We ran PBE on rhombohedral Li5AuCl6 (space group R3, No. 146) and found that its volume is 21.9 A^3/atom. We ran GFN1-xTB (tight binding) on orthorhombic TaSi3Ge4 (space group Amm2, No. 38) (remark: without LO-TO splitting) and found that its top zone-centre optical mode is 341 1/cm. We ran r2SCAN on rhombohedral MoV3O6 (space group R3, No. 146) (with the lattice vectors of Nb3MoO6) (remark: doubtful) and found that its theoretical band gap is 0.00 eV. We ran LDA on a nanosheet of MoSnTe4 and found that its E_vac − EF is 5.09 eV. When spinel Ga2ZnO4 is calculated with LDA, the density is 6.321 g cm⁻³, the avg. NN distance rNN is 1.958 Å, the unit-cell parameter a is 8.267 Å and the ⟨dNN⟩ (Ga site, 6-fold coordination) is 1.979 Å. Measurements on it find a density of 6.1544 g/cm³ and a = 8.34 Å (H1_1 (spinel type), diffraction). We ran WC on a nanosheet of MoSeTe and found that its valence band maximum below the vacuum level is 5.02 eV. We ran PBEsol on tetragonal HfSi2 (space group I4/mmm, No. 139) and found that its volume is 15.7 A^3/atom. Measurements on HfSi2 (Cmcm) find a volume of 16.23 Å³/atom (diffraction). We ran r2SCAN on tetragonal Ni2Pt (space group I4/mmm, No. 139) (remark: doubtful: it includes the strain energy of another functional's geometry) and found that its formation enthalpy is -0.04 eV per atom. When antifluorite Li2S (space group Fm-3m, No. 225) is calculated with PBE, the density is 1.647 g cm⁻³, the avg. NN distance rNN is 2.469 Å, the unit-cell parameter a is 5.701 Å and the ⟨dNN⟩ (S site, 8-fold coordination) is 2.469 Å. As measured, it has a density of 1.63 g/cm³ (fluorite, X-ray) and a = 5.72 Å (anti-fluorite, 298 K). When monoclinic SnGeSi4N8 (space group Pm, No. 6) (uniaxial strain ε = -2.4% along [100]) is calculated with HSE06@PBE, the theoretical minimum vertical band gap is 4.187 eV. We ran PBE on rhombohedral Au3Ca2Sb3O8 (space group R32, No. 155) and found that its volume is 15.3 A^3/atom. When hexagonal WC (space group P6_3mc, No. 186) is calculated with revPBE (remark: doubtful: it includes the strain energy of another functional's geometry), the formation enthalpy is 0.48 eV per atom. Experimentally, WC (P-6m2) has a formation enthalpy of -38 kJ/mol (298 K). When trigonal HfTi2CN2 (space group P3m1, No. 156) is calculated with PBEsol, the density of states N(E) averaged over approximately EF ± 0.2 eV is 0.353 states/eV per atom. We ran GFN1-xTB (tight binding) on CuAu-ordered Ga2PAs (space group P-4m2, No. 115) (remark: without LO-TO splitting) and found that its top zone-centre optical mode is 294 1/cm. We ran PBEsol on stishovite (SiO2) (space group P42/mnm) (at 8 GPa) and found that its theoretical minimum vertical band gap is 5.729 eV. In the lab, SiO2 (P42/mnm) at ambient pressure shows an optical gap of 8.75 eV (single crystal, 290 K, optical absorption threshold). We ran PBE on orthorhombic Cr3Mo (space group Cmmm, No. 65) and found that its density of states N(E) averaged over approximately EF ± 0.2 eV is 0.746 states/eV per atom and its Fermi-surface average of vF is 4.844 10⁵ m/s. We ran r2SCAN+D3(BJ) on cubic AlP (space group Pa-3, No. 205) and found that its Poisson's ratio (Hill) is 0.232, its hardness (Vickers, empirical estimate) is 8.934 GPa, its longitudinal wave velocity of the polycrystalline aggregate is 8.088 km s⁻¹, its aggregate shear-wave velocity VS is 4.780 km s⁻¹ and its θD^el is 595.2 K. As measured, AlP (F-43m) has a microindentation hardness of 5.5 GPa and a Debye temperature of 687 K (300 K). We ran PBEsol on monoclinic Sc2GeSnO7 (space group Cm, No. 8) and found that its formation enthalpy is -2.52 eV per atom. We ran PBEsol+D3(BJ) on monoclinic SiCO4 (space group P2, No. 3) and found that its average electron effective mass is 0.65 m₀. When tetragonal AlAgMn6C2 (space group P4/mmm, No. 123) is calculated with PET-OMat-S (machine-learned potential), the volume is 11.6 A^3/atom. When rhombohedral TlSbPBr (space group R3m, No. 160) ((0001) in-plane biaxial strain of -0.8%) is calculated with PET-OMAD-S (machine-learned potential), the volume is 27.3 A^3/atom. When a nanosheet of ReMoS2Se2 (biaxial strain ε∥ = +0.5%) is calculated with PBE (remark: doubtful), the E_vac − EF is 4.72 eV. We ran r2SCAN+D3(BJ) on cubic InAg (space group Pm-3m, No. 221) and found that its theoretical band gap is 0.00 eV. When ScVC2 (space group R-3m) (-2.4% biaxial strain in the (10-10) plane) is calculated with PBE, the density of states N(E) averaged over approximately EF ± 0.2 eV is 0.212 states/eV per atom, the Fermi-surface average of vF is 4.232 10⁵ m/s, the total energy per atom referenced to zero strain is 19.30 meV atom⁻¹ and the mean biaxial stress (tension positive) is -12.48 GPa. We ran PBE on cubic AlCo4SiO8 (space group F-43m, No. 216) (uniaxial strain ε = +1.2% along [111]) and found that its net spin moment is 0.93 μB/atom. We ran PBEsol on orthorhombic SnHfS4 (space group Pmmn, No. 59) and found that its volume is 23.6 A^3/atom. When monoclinic Y2SiGeO7 (space group Cm, No. 8) (uniaxial strain ε = -3% along [010]) is calculated with r2SCAN, the unit-cell parameter a is 6.982 Å, the unit cell dimension b is 8.798 Å, the c lattice constant is 4.896 Å, the density is 4.394 g cm⁻³, the avg. NN distance rNN is 1.777 Å and the shortest center-to-vertex distance in the Y coordination polyhedron is 2.209 Å. We ran PBEsol on trigonal RbCsCl2 (space group P-3m1, No. 164) ((0001) in-plane biaxial strain of +1%) and found that its static εr is 5.9. We ran r2SCAN on orthorhombic ZrHf3O8 (space group Amm2, No. 38) ((100) in-plane biaxial strain of +0.8%) and found that its unit-cell parameter a is 3.551 Å, its unit cell dimension b is 7.196 Å, its c lattice constant is 10.46 Å, its density is 9.381 g cm⁻³, its avg. NN distance rNN is 2.053 Å and its shortest center-to-vertex distance in the Hf coordination polyhedron is 2.043 Å. When tetragonal In2CdSiO6 (space group P4/mmm, No. 123) is calculated with MACE-MPA-0 (machine-learned potential), the formation enthalpy is -1.12 eV per atom. When hexagonal SiSn (space group P6_3mc, No. 186) is calculated with PET-OMat-S (machine-learned potential), the total-energy difference E − E_P-3m1 is -97.32 meV atom⁻¹. When In4AlP5 (space group Imm2) is calculated with PBE, the longest center-to-vertex distance in the P coordination polyhedron is 2.583 Å.